{"compound": "ScSiSe3", "space_group": "R-3", "method": "r2SCAN+rVV10", "remark": "without LO-TO splitting", "highest zone-center phonon frequency [cm-1]": 571}
{"compound": "LiNi2P2", "space_group": "I4/mmm", "method": "r²SCAN", "remark": "without LO-TO splitting", "highest zone-center phonon frequency [cm-1]": 486}
{"compound": "Cs4O5Sb2", "space_group": "Cm, No. 8", "method": "r2SCAN+rVV10", "remark": "without LO-TO splitting", "highest zone-center phonon frequency [cm-1]": 715}
{"compound": "spinel Cu2GeO4", "space_group": "I41/amd", "method": "PBEsol+U", "remark": "without LO-TO splitting", "highest zone-center phonon frequency [cm-1]": 757}
{"compound": "Ba2YOsO6", "space_group": "Fm-3m", "method": "r²SCAN", "remark": "without LO-TO splitting", "highest zone-center phonon frequency [cm-1]": 797}
{"compound": "O4VZn2", "space_group": "P4_122, No. 91", "method": "r2SCAN+U", "remark": "has imaginary modes; without LO-TO splitting", "highest zone-center phonon frequency [cm-1]": 707}
{"compound": "La4O7S3Si2", "space_group": "I4_1/amd, No. 141", "method": "r²SCAN", "remark": "without LO-TO splitting", "highest zone-center phonon frequency [cm-1]": 1012}
{"compound": "BaMn2O5Sr", "space_group": "P4/mmm, No. 123", "method": "r2SCAN+U", "remark": "without LO-TO splitting", "highest zone-center phonon frequency [cm-1]": 557}
{"compound": "cadmium oxyorthosilicate (Cd3SiO5)", "space_group": "P4/nmm, No. 129", "method": "r²SCAN", "remark": "without LO-TO splitting", "highest zone-center phonon frequency [cm-1]": 952}
{"compound": "L12 TaCo3", "space_group": "Pm-3m", "method": "r²SCAN", "remark": "without LO-TO splitting", "highest zone-center phonon frequency [cm-1]": 264}
{"compound": "Ba2Se2Te", "space_group": "I4/mmm, No. 139", "method": "r2SCAN+rVV10", "remark": "without LO-TO splitting", "highest zone-center phonon frequency [cm-1]": 169}
{"compound": "K3S8Sc3Sn", "space_group": "R-3m, No. 166", "method": "r²SCAN", "remark": "without LO-TO splitting", "highest zone-center phonon frequency [cm-1]": 342}
{"compound": "BrH3Li4O3", "space_group": "P2_1/m, No. 11", "method": "r²SCAN", "remark": "without LO-TO splitting", "highest zone-center phonon frequency [cm-1]": 3778}
{"compound": "InLaS3Zn", "space_group": "Pnma, No. 62", "method": "r²SCAN", "remark": "without LO-TO splitting", "highest zone-center phonon frequency [cm-1]": 330}
{"compound": "Mn2Na14O9", "space_group": "P-3, No. 147", "method": "r2SCAN+U", "remark": "without LO-TO splitting", "highest zone-center phonon frequency [cm-1]": 494}
{"compound": "Ca2CoWO6", "space_group": "P21/c", "measured": "highest zone-centre phonon = 825 cm⁻¹ (powder, Raman)", "method": "r2SCAN+U", "remark": "without LO-TO splitting", "highest zone-center phonon frequency [cm-1]": 820}
{"compound": "CaIn2", "space_group": "P63/mmc", "method": "r²SCAN", "remark": "without LO-TO splitting", "highest zone-center phonon frequency [cm-1]": 192}
{"compound": "disilver dimolybdate (Ag2Mo2O7)", "space_group": "P-1, No. 2", "measured": "highest zone-centre phonon = 913 cm⁻¹ (powder, Raman)", "method": "r²SCAN", "remark": "without LO-TO splitting", "highest zone-center phonon frequency [cm-1]": 923}
{"compound": "CuF6GaNi", "space_group": "P-31c, No. 163", "method": "r2SCAN+U", "remark": "without LO-TO splitting", "highest zone-center phonon frequency [cm-1]": 504}
{"compound": "sodium persulphate (Na2S2O8)", "space_group": "P-1, No. 2", "method": "r²SCAN", "remark": "without LO-TO splitting", "highest zone-center phonon frequency [cm-1]": 1292}
{"compound": "Nd4O4Se3", "space_group": "Amm2", "method": "r²SCAN", "remark": "without LO-TO splitting", "highest zone-center phonon frequency [cm-1]": 504}
{"compound": "langasite-type calcium tantalum gallium silicate", "method": "r²SCAN", "remark": "without LO-TO splitting", "highest zone-center phonon frequency [cm-1]": 998}
{"compound": "defect chalcopyrite Al2HgSe4", "method": "r²SCAN", "remark": "without LO-TO splitting", "highest zone-center phonon frequency [cm-1]": 374}
{"compound": "FIrS", "space_group": "R3m, No. 160", "method": "r2SCAN+rVV10", "remark": "without LO-TO splitting", "highest zone-center phonon frequency [cm-1]": 474}
{"compound": "O7P2PbZn", "space_group": "P2_1/c, No. 14", "method": "r²SCAN", "remark": "without LO-TO splitting", "highest zone-center phonon frequency [cm-1]": 1152}
{"compound": "Ba2FeO6Y", "space_group": "Fm-3m, No. 225", "method": "r2SCAN+U", "remark": "without LO-TO splitting", "highest zone-center phonon frequency [cm-1]": 694}
{"compound": "Al3EuO8Pb2", "space_group": "Pn-3m, No. 224", "method": "r²SCAN", "remark": "has imaginary modes; without LO-TO splitting", "highest zone-center phonon frequency [cm-1]": 985}
{"compound": "Ba2Bi3", "space_group": "Immm, No. 71", "method": "r2SCAN+rVV10", "remark": "without LO-TO splitting", "highest zone-center phonon frequency [cm-1]": 110}
{"compound": "NiGa2S4", "space_group": "P-3m1", "measured": "highest zone-centre phonon = 450 cm⁻¹ (trigonal layered, single crystal, Raman scattering)", "method": "r2SCAN+rVV10", "remark": "without LO-TO splitting", "highest zone-center phonon frequency [cm-1]": 458}
{"compound": "Au3BaGe", "space_group": "P4/nmm, No. 129", "method": "r²SCAN", "remark": "has imaginary modes; without LO-TO splitting", "highest zone-center phonon frequency [cm-1]": 204}
{"compound": "BaSrMg2Si2", "space_group": "P4mm", "method": "r²SCAN", "remark": "without LO-TO splitting", "highest zone-center phonon frequency [cm-1]": 296}
{"compound": "A-type Eu2O3", "space_group": "P-3m1", "measured": "Eu2O3 (Ia-3): highest zone-centre phonon = 559 cm⁻¹ (powder, Raman)", "method": "r²SCAN", "remark": "without LO-TO splitting", "highest zone-center phonon frequency [cm-1]": 431}